When cubic ZrRuCoAl (F-43m, no. 216) is calculated with GGA-PBEsol, the bulk modulus is 195 GPa.
When Fe2NiPtGe8 (Immm) is calculated with HSE, the net moment is 0.18 μB per atom.
We ran EAM (force field) on Mo6Ni7 (R-3m) (+2% uniaxial strain along [1-100]) and found that its volume is 13.5 Å³ per atom.
When cubic FeCo3 (Pm-3m, no. 221) is calculated with GGA-PBEsol (remark: doubtful), the density is 9.071 g/cm³, the mean distance to the nearest neighbour is 2.469 Å and the mean distance from the Fe site to its 12 nearest neighbours is 2.469 Å.
Experimentally, unstrained Fe3Sn2 (R-3m) has a net moment of 1.18 μB/atom (roughly, at 5 K). We ran GGA-PBEsol on Fe3Sn2 (R-3m) (-3% biaxial strain in the (0001) plane) and found that its net moment is 1.17 μB per atom.
When orthorhombic Ir3Co5 (Pmm2, no. 25) is calculated with BEEF-vdW, the density of states within about 0.2 eV of the Fermi level is 1.228 states/eV per atom, the spin polarisation near the Fermi level is 4.24 % and the largest spin moment on one atom is 1.761 μB.
We ran OFR2 on rhombohedral Co3Ni (R-3m, no. 166) ((0001) biaxial strain, ε = +1.5%) and found that its density of states within about 0.2 eV of the Fermi level is 1.069 states/eV per atom, its mean Fermi velocity is 3.040 10⁵ m/s, its spin polarisation near the Fermi level is -72.44 % and its largest spin moment on one atom is 1.714 μB.
We ran GGA-PBEsol on tetragonal KIn3As2Se2 (P-4m2, no. 115) and found that its energy of formation is -0.48 eV per atom.